Simulation summary

Calculations on orthorhombic BrH2I3Tl2 [Fmm2] with GGA-PBEsol yield a bulk modulus of 16 GPa.
With BEEF-vdW, we obtain for monoclinic AtI7Pb4 [Cm] a ΔH_f of -0.89 eV per atom.
Calculations on cubic potassium titanium ruthenium carbide K2TiRuC6 [Fm-3m] with HSE yield a computed E_g of 0.00 eV.
With SevenNet-0 (machine-learned potential), we obtain for SrCa5O6 [C2/m] a V/N of 14.7 Å³ per atom.
Calculations on NaCdBi [F-43m] with GGA-PBEsol yield a bulk modulus of 32 GPa.
Calculations on tetragonal CsLiNaS4Ta [I-4] (pressure: 4 GPa) with GGA-PBEsol yield a V/N of 23.7 Å³ per atom.
Calculations on tetragonal ordered Sc0.75Ga0.25N [I4/mmm] (pressure: 2.5 GPa) with PET-OMat-S+D3(BJ) (machine-learned potential) yield a wavenumber of the lowest-lying optical phonon at the Brillouin zone centre (negative if imaginary) of 111.7 cm^-1.
With CAM-B3LYP, we obtain for monoclinic BiLaRb2S3Te [Pm] a V/N of 33.4 Å³ per atom.
With vdW-DF-cx, we obtain for alpha-N [Pa-3] (pressure: 2 GPa) (remark: without LO-TO splitting) a highest Γ-point phonon frequency of 2274 cm^-1. As measured, N2 (Pa-3) at ambient pressure has a highest zone-centre phonon of 2328 cm⁻¹ (Raman).
Calculations on Hf3TaC [Pm-3m] with SevenNet-l3i5 (machine-learned potential) yield a ΔH_f of -0.21 eV per atom.
With r²SCAN, we obtain for monoclinic Cd6S2Se3Te [Cm] a bulk modulus of 51 GPa.
With AM05, we obtain for monoclinic barium telluride Ba3Te [C2/m] an electronic DOS in a window of about ±0.4 eV centered on the Fermi energy of 1.326 states/eV per atom.
Calculations on monoclinic Br3Cl2In2Tl3 [Cm] with GGA-PBEsol yield a Debye temperature Θ_D from the average sound velocity of 112.6 K.
With SevenNet-l3i5 (machine-learned potential), we obtain for B4 OZn a V/N of 12.4 Å³ per atom. Experimentally, it has a volume of 11.80 Å³/atom (diffraction).
Calculations on orthorhombic Mo-Ru compound MoRu3 [Pmm2] with r²SCAN yield an electronic DOS in a window of about ±0.2 eV centered on the Fermi energy of 0.874 states/eV per atom, a ⟨v_F⟩ of 4.717 10⁵ m/s, a ħω_p (directional average) of 6.840 eV and a bulk resistivity × MFP, directional mean of 5.953 10⁻¹⁶ Ω m².
With r²SCAN, we obtain for tetragonal barium strontium magnesium germanide BaSrMg2Ge2 [P4mm] an electronic DOS in a window of about ±0.4 eV centered on the Fermi energy of 0.090 states/eV per atom and a maximum phonon frequency at Γ (simulation cell) of 273.9 cm^-1.